{"formula": "KCd4P3", "sg": "R-3m", "xc": "r2SCAN+rVV10", "volume [Å³ per atom]": 24.1, "experiment": "volume = 24.20 Å³/atom (200 K, diffraction)"}
{"formula": "KCu2S2", "sg": "I4/mmm", "xc": "r2SCAN", "density [g/cm³]": 3.98, "states at Fermi level [per eV per atom]": 0.60}
{"formula": "Sr2ScSbO6", "sg": "Fm-3m", "xc": "r2SCAN+rVV10", "volume [Å³ per atom]": 13.0}
{"formula": "hexagonal Na3P", "xc": "r2SCAN", "density [g/cm³]": 1.81, "energy above competing phases [meV/atom]": -176, "experiment": "density = 1.75 g/cm³ (Na3As type, X-ray density)"}
{"formula": "Sr7Tl6Br2", "sg": "I4/mmm", "xc": "r2SCAN+rVV10, from the Fermi surface", "mean plasma frequency [eV]": 4.15}
{"formula": "InTe", "sg": "P63/mmc", "xc": "HSE06", "theoretical least direct gap [eV]": 0.92, "experiment": "InTe (P63/mmc): band gap = 2.1 eV (film, 1 layer, scanning tunnelling spectroscopy)"}
{"formula": "ThMn3Al2", "sg": "Cmmm", "xc": "r2SCAN", "root-mean-square Fermi velocity [10⁵ m/s]": 3.39, "excess of the majority spin's squared plasma frequency over the minority's [eV²]": -1.4}
{"formula": "Nb2MoGe", "sg": "Ama2", "xc": "linear response in r2SCAN", "electron-phonon coupling λ": 0.48}
{"formula": "B2CN2", "sg": "Cm", "xc": "r2SCAN+rVV10 with independent particles and HSE06's gap, where absorption reaches 1 per μm", "remark": "by direct transitions alone, 0.05 eV above the indirect gap", "photon energy at which absorption reaches 1 per μm [eV]": 2.15}
{"formula": "CsSb", "sg": "I41/a", "xc": "r2SCAN+rVV10", "formation energy [eV per atom]": -0.61}
{"formula": "Cu2ZnGeSe4", "sg": "I-4", "xc": "r2SCAN+rVV10", "density [g/cm³]": 5.62, "energy above competing phases [meV/atom]": 3, "cohesive energy [eV/atom]": 3.53, "experiment": "Cu2ZnGeSe4 (tetragonal): density = 5.52 g/cm³ (calculated from X-ray cell)"}
{"formula": "RaNi2Ge", "sg": "P63/mmc", "xc": "phonons alone in r2SCAN, at 300 K", "mean free path of electrons at 300 K in r2SCAN [nm]": 5.2}
{"formula": "ScRhSi", "sg": "Pnma", "xc": "r2SCAN+rVV10", "formation energy [eV per atom]": -1.18}
{"formula": "BaPt3Ge", "sg": "P4mm", "xc": "r2SCAN", "volume [Å³ per atom]": 20.4}
{"formula": "AgGaTeSe", "sg": "I212121", "xc": "r2SCAN+rVV10 with independent particles and HSE06's gap, where absorption reaches 1 per μm", "photon energy at which absorption reaches 1 per μm [eV]": 1.41}
{"formula": "Re2Sb4O13", "sg": "P-1", "xc": "r2SCAN+rVV10", "volume [Å³ per atom]": 15.6, "experiment": "volume = 15.76 Å³/atom (295 K, diffraction)"}
{"formula": "Cs2KIrBr6", "sg": "Fm-3m", "case": "element: Cs", "xc": "r2SCAN", "lowest frequency by r2SCAN among the optical phonons at the zone's centre and the waves that double the cell [cm⁻¹]": 11}
{"formula": "CuBO2", "sg": "Cc", "xc": "HSE06", "remark": "without LO-TO splitting", "highest zone-center phonon [cm⁻¹]": 1407}
{"formula": "LiGa2Al", "sg": "P4/mmm", "xc": "PBEsol", "density [g/cm³]": 4.60, "states at Fermi level [per eV per atom]": 0.31}
{"formula": "YAlH6", "sg": "R-3m", "xc": "r2SCAN+rVV10", "density [g/cm³]": 3.03, "energy above competing phases [meV/atom]": 34, "cohesive energy [eV/atom]": 3.14}
{"formula": "Na2Cu2MgTe3", "sg": "P63mc", "xc": "the Wannier-Mott model (on r2SCAN's masses and permittivity)", "radius of the exciton by the Wannier-Mott model [Å]": 35.1, "binding energy of the exciton by the Wannier-Mott model [eV]": 0.031}
{"formula": "Cs3BaSbTe", "sg": "P-6m2", "xc": "r2SCAN+rVV10", "density [g/cm³]": 4.94, "energy above competing phases [meV/atom]": 40, "cohesive energy [eV/atom]": 2.74}
{"formula": "Li8BaZn", "sg": "R-3m", "xc": "r2SCAN", "theoretical band gap [eV]": 0.00}
{"formula": "RhTeCl", "sg": "Pmmn", "xc": "r2SCAN+rVV10", "volume [Å³ per atom]": 23.2}